{"formula": "Co2B", "sg": "I4/mcm", "xc": "optB88-vdW", "near-Fermi-level density of states (DOS, window half-width ≈ 0.2 eV) [states/eV per atom]": 1.071, "DOS spin polarization near E_F [%]": -49.37, "highest spin magnetic moment among all atomic sites [Bohr magnetons]": 0.880, "observed": "ordered moment = 0.8 μB (tetragonal CuAl2-type, for Co)"}
{"formula": "W₅Re₂", "sg": "C2/m", "xc": "DFT-PBEsol", "near-Fermi-level density of states (DOS, window half-width ≈ 0.2 eV) [states/eV per atom]": 0.735}
{"formula": "T′-phase lanthanum cuprate", "xc": "PBEsol+D3(BJ)", "remark": "doubtful", "near-Fermi-level density of states (DOS, window half-width ≈ 0.2 eV) [states/eV per atom]": 0.167}
{"formula": "Mg2AgCuAs2", "sg": "P-4m2", "case": "(001) surface, 13.3 Å film", "xc": "vdW-DF2", "near-Fermi-level density of states (DOS, window half-width ≈ 0.2 eV) [states/eV per atom]": 0.099}
{"formula": "manganese (Mn)", "sg": "Fm3̄m", "case": "(111) face, 18.2-Å-thick slab", "xc": "RPBE", "remark": "doubtful", "near-Fermi-level density of states (DOS, window half-width ≈ 0.2 eV) [states/eV per atom]": 1.366}
{"formula": "BeZrB", "case": "(112̄0) slab, ca. 8 Å thick, in the ordered crystal's own setting, outermost Be sites occupied by Mg", "xc": "DFT (LDA)", "near-Fermi-level density of states (DOS, window half-width ≈ 0.2 eV) [states/eV per atom]": 0.520}
{"formula": "HfTiGe₂Si₂", "sg": "C2", "xc": "DFT-PBE", "near-Fermi-level density of states (DOS, window half-width ≈ 0.2 eV) [states/eV per atom]": 0.352}
{"formula": "D023 ZrAl3", "sg": "I4/mmm", "xc": "DFT-r2SCAN", "near-Fermi-level density of states (DOS, window half-width ≈ 0.2 eV) [states/eV per atom]": 0.249}
{"formula": "W₄Mo₃", "sg": "I4/mmm", "xc": "r²SCAN+SOC", "remark": "doubtful", "near-Fermi-level density of states (DOS, window half-width ≈ 0.2 eV) [states/eV per atom]": 0.424}
{"formula": "PtNiSi2", "case": "(010) film, about 12 Å thick (on the ordered crystal's own axes), with Pd for the outermost Pt", "xc": "DFT-PBE", "near-Fermi-level density of states (DOS, window half-width ≈ 0.2 eV) [states/eV per atom]": 0.465}
{"formula": "Ti₂HgSn", "case": "(110) slab, thickness ≈ 7 Å, indexed as {101} in the underlying tetragonal cell, Pb substituted for the outermost Hg", "xc": "revPBE", "near-Fermi-level density of states (DOS, window half-width ≈ 0.2 eV) [states/eV per atom]": 0.896}
{"formula": "(110) L10 NiCu surface", "case": "7.1-Å-thick slab", "xc": "DFT-r2SCAN", "remark": "doubtful", "near-Fermi-level density of states (DOS, window half-width ≈ 0.2 eV) [states/eV per atom]": 1.226}
{"formula": "PbGeSi₆C₆Sn₂", "sg": "Pm", "case": "freestanding sheet, 2 layers thick", "xc": "DFT (LDA)", "near-Fermi-level density of states (DOS, window half-width ≈ 0.2 eV) [states/eV per atom]": 0.178}
{"formula": "B20 NiSi", "sg": "P213", "case": "(001) surface, 6.8 Å film", "xc": "DFT-PBE", "near-Fermi-level density of states (DOS, window half-width ≈ 0.2 eV) [states/eV per atom]": 0.388}
{"formula": "(0001) PaPt₃ surface", "sg": "P6₃/mmc", "case": "10.1-Å-thick slab", "xc": "DFT-r2SCAN", "near-Fermi-level density of states (DOS, window half-width ≈ 0.2 eV) [states/eV per atom]": 0.646}
{"formula": "Au₂Cu", "sg": "P3̄m1", "xc": "DFT (LDA)", "near-Fermi-level density of states (DOS, window half-width ≈ 0.2 eV) [states/eV per atom]": 0.280, "mean Fermi speed [10⁵ m/s]": 11.46}
{"formula": "TaMoSe₄", "sg": "Cm", "case": "freestanding sheet, 5 layers thick", "xc": "r²SCAN+rVV10", "near-Fermi-level density of states (DOS, window half-width ≈ 0.2 eV) [states/eV per atom]": 0.523}
{"formula": "(100) PdNiSi₂ surface", "sg": "Pmn2₁", "case": "6.8-Å-thick slab", "xc": "revPBE", "near-Fermi-level density of states (DOS, window half-width ≈ 0.2 eV) [states/eV per atom]": 0.423}
{"formula": "TaN", "sg": "P63/mmc", "case": "(10-10) surface, 7.6 Å film", "xc": "DFT (LDA)", "near-Fermi-level density of states (DOS, window half-width ≈ 0.2 eV) [states/eV per atom]": 0.484}
{"formula": "TaNbS₂Se₂", "sg": "C2/m", "case": "freestanding sheet, 2 layers thick", "xc": "DFT (LDA)", "near-Fermi-level density of states (DOS, window half-width ≈ 0.2 eV) [states/eV per atom]": 0.519}
{"formula": "(100) Ir₂Co surface", "sg": "Immm", "case": "4.0-Å-thick slab", "xc": "DFT-PBE", "near-Fermi-level density of states (DOS, window half-width ≈ 0.2 eV) [states/eV per atom]": 1.606, "DOS spin polarization near E_F [%]": 6.82, "highest spin magnetic moment among all atomic sites [Bohr magnetons]": 1.722}
{"formula": "WC-type TaC", "sg": "P-6m2", "xc": "r²SCAN+SOC", "near-Fermi-level density of states (DOS, window half-width ≈ 0.2 eV) [states/eV per atom]": 0.742, "mean Fermi speed [10⁵ m/s]": 3.920}
{"formula": "(100) VW₃Ge₂Si₆ surface", "sg": "C2/m", "case": "3.9-Å-thick slab", "xc": "DFT-PBEsol", "near-Fermi-level density of states (DOS, window half-width ≈ 0.2 eV) [states/eV per atom]": 1.053}
{"formula": "(110) rock-salt yttrium antimonide surface", "sg": "Fm3̄m", "case": "8.7-Å-thick slab", "xc": "DFT-r2SCAN", "near-Fermi-level density of states (DOS, window half-width ≈ 0.2 eV) [states/eV per atom]": 0.154}